{"formula": "KAl3(SO4)2(OH)6", "sg": "R-3m", "xc": "PBE+D3", "polycrystalline shear modulus G [GPa]": 51.9, "isotropic modulus of elasticity E [GPa]": 122, "isotropic Poisson's ratio": 0.178, "elastic modulus C11 [GPa]": 183, "elastic modulus C12 [GPa]": 46.1, "elastic modulus C13 [GPa]": 25.8}
{"formula": "NaMnF3", "sg": "Pnma", "xc": "r2SCANh", "E_f [eV/atom]": -3.03}
{"formula": "B2 RuAl", "sg": "Pm-3m", "xc": "HSE06 hybrid DFT", "elastic modulus C33 [GPa]": 359, "elastic modulus C44 [GPa]": 128, "elastic modulus C66 [GPa]": 128}
{"formula": "CrVO4-type InVO4", "xc": "r2SCAN, Reuss's bound at 300 K", "K0 [GPa]": 80, "expt.": "bulk modulus 69 GPa (CrVO4-type)"}
{"formula": "ilmenite-type CoTiO3", "xc": "revPBE+D3", "remark": "D3 may have made this false; the highest of several in any direction", "LO phonon frequency at Γ [1/cm]": 678}
{"formula": "Eu2O2(SO4)", "sg": "C2/c", "xc": "HSE06+D3", "E_f [eV/atom]": -2.58}
{"formula": "Cu3Au-type PtCu3", "xc": "PBE0", "average volume per atom [Å^3/atom]": 12.8}
{"formula": "monazite NdPO4", "xc": "r2SCAN meta-GGA", "polycrystalline shear modulus G [GPa]": 62.5, "isotropic modulus of elasticity E [GPa]": 161, "isotropic Poisson's ratio": 0.287, "elastic modulus C11 [GPa]": 273, "elastic modulus C12 [GPa]": 73.3, "elastic modulus C13 [GPa]": 75.4, "expt.": "shear modulus 61 GPa (monazite), Young's modulus 164 GPa (polycrystal)"}
{"formula": "NiSO4·H2O", "sg": "C2/c", "xc": "MS2", "unit cell dimension a [Å]": 6.784, "cell length b [Å]": 7.673, "length of lattice vector c [Å]": 7.391, "unit-cell angle β [degrees]": 116.71, "expt.": "a = 6.829, b = 7.605, c = 7.463 Å (monoclinic kieserite type (alpha), single crystal, 293 K, C2/c setting, single-crystal XRD, on the paper's own axes)"}
{"formula": "rock-salt ThN", "sg": "Fm-3m", "xc": "vdW-DF-cx", "E_f [eV/atom]": -1.74, "expt.": "formation enthalpy -93.5 kcal/mol (single crystal, 298 K)"}
{"formula": "Ba2BiInSe5", "sg": "Cmc21", "xc": "MS2", "average volume per atom [Å^3/atom]": 30.6, "expt.": "volume 30.29 Å³/atom (293 K, diffraction)"}
{"formula": "Nb5Ga3", "sg": "I4/mcm", "xc": "r2SCAN meta-GGA", "unit cell dimension a [Å]": 10.316, "length of lattice vector c [Å]": 5.056, "expt.": "a = 10.306, c = 5.07 Å (W5Si3 type)"}
{"formula": "Sr2Nb2O7", "sg": "Cmc21", "xc": "RPBE", "E_f [eV/atom]": -2.77}
{"formula": "Na6Si3OS8", "sg": "P21/c", "xc": "HSE06 hybrid DFT", "computed energy band gap [eV]": 4.54, "expt.": "Na6Si3OS8 (monoclinic): band gap 3.57 eV"}
{"formula": "NaBH4", "sg": "P42/nmc", "xc": "PBE+D3", "unit cell dimension a [Å]": 4.237, "length of lattice vector c [Å]": 5.765, "expt.": "a = 4.332 Å (low-temperature tetragonal, below 190 K, X-ray diffraction)"}
{"formula": "rock-salt CaSe", "xc": "PBEsol, at 300 K with vibrations, on the crystal relaxed again in that", "average volume per atom [Å^3/atom]": 25.6}